Computed values

When DyScRu2Os2Si2C2 (Amm2) (partner: Cu(001), face: (1 0 0)) is calculated with r²SCAN+rVV10, the work of adhesion to Cu(001) by r2SCAN+rVV10 is 3.78 J/m².

When a face-centered cubic Al(100)/cubic SnTe(100) stack is calculated with r²SCAN+rVV10, the shortest distance across is 2.86 Å and the interface dipole is 0.232 eV.

When Fm-3m NaI(100) on F-43m YPtSb(110) is calculated with r²SCAN+rVV10, the work of separation is 0.470 J/m², the shortest distance across is 3.15 Å and the interface dipole is -0.319 eV.

We ran r²SCAN+rVV10 on a cubic ZnS(110)/rhombohedral RbHoSe₂(101̄4) stack and found that its work of separation is 0.350 J/m², its shortest distance across is 2.53 Å and its interface dipole is 0.976 eV.

We ran r²SCAN+rVV10 on a rhombohedral CdCl₂(0001)/monoclinic MnPS₃(001) stack and found that its work of separation is 0.190 J/m², its shortest distance across is 3.45 Å and its interface dipole is -0.0220 eV.

When 1L WSe₂ supported on RhTe₂ is calculated with r²SCAN+rVV10 with HSE06 band edges (remark: this method failed a lab check: a barrier's change between two contacts, against spectra), the electron barrier is 1.26 eV and the hole barrier is 0.489 eV.

When In₀.₃₇₅Ga₀.₆₂₅As₀.₈₁₂₅Sb₀.₁₈₇₅/Al₀.₅Ga₀.₅As₀.₁₂₅Sb₀.₈₇₅, coherently strained to (001)-oriented InP is calculated with HSE06 + SOC, the electron barrier from the first layer into the second is 0.854 eV, the hole barrier from the first layer into the second is -0.340 eV, the theoretical first layer's gap is 0.505 eV and the theoretical second layer's gap is 1.02 eV.

We ran DFT (r2SCAN) on Cs₂RbAgGe₉ (P4, no. 75) and found that its net magnetic moment is 0.00 μB/atom.

We ran DFT (r2SCAN) on Fe₉Co₆B₂ (I4₁/amd, no. 141) and found that its formation energy is -0.22 eV/atom.

We ran r²SCAN+rVV10 on a NaCl-type InTe(111)/cubic CdF₂(110) stack, coincidence cell 3 (remark: this method failed a lab check: work of separation) and found that its work of separation is 0.743 J/m².

When InAs/In₀.₂₅Al₀.₇₅As₀.₇₅Sb₀.₂₅, coherently strained to (001)-oriented InAs₀.₂₅P₀.₇₅ is calculated with HSE06 + SOC, the electron barrier from the first layer into the second is 1.05 eV, the hole barrier from the first layer into the second is 0.150 eV, the theoretical first layer's gap is 0.318 eV and the theoretical second layer's gap is 1.52 eV.

We ran r²SCAN+rVV10 on F-43m ZnS(110) on P42/mnm CoF2(100) and found that its work of separation is 0.710 J/m², its shortest distance across is 1.92 Å and its interface dipole is -0.264 eV.

We ran DFT (r2SCAN) on Mn2FeB2 (Pmmn) and found that its largest atomic moment is 2.62 μB, its magnetisation is 1.73 T, its size of the spin polarisation at Fermi level is 4 % and its lead of parallel spins over the best other order is 10 meV per magnetic atom.

When V(110) on top of Al-ended γ-LiAlO2-type LiAlO₂(101) is calculated with r²SCAN+rVV10 with HSE06 band edges, the electron barrier is 2.55 eV.

When Fm-3m SrCl2(111) on R-3m RbHoSe2(0001) is calculated with r²SCAN+rVV10 with HSE06 band edges (remark: 4f levels left out), the valence offset (film less substrate) is -6.04 eV and the conduction offset (film less substrate) is -1.96 eV.

We ran HSE06+D3 on cubic BN and found that its volume is 5.7 Å³/atom. When it is measured, the volume is 5.91 Å³/atom (diffraction).